vacancy-ordered double perovskite Cs2PtCl6, uniaxial [111] strain of +1% / HSE06@PBE / calculated smallest valence-to-conduction band gap at the same k-point 3.419 eV [observed: unstrained Cs2PtCl6 (Fm-3m): optical gap = 2.16 eV (powder)]
Re3Ir5 [No. 25] / DFT (LDA) / D(E) averaged from about 0.2 eV below to about 0.2 eV above EF 0.698 states/eV per atom
MgCd2ZnO4 [No. 156] / DFT-PBEsol / atomic volume 14 Å^3/atom
TaWSe4, 2D form, fixed TaWS4 cell / DFT-PBE / mean nearest-neighbour (NN) spacing 2.550 Å / distance between the outermost atomic planes 3.532 Å / mean Se-site bond distance (CN = 3) 2.562 Å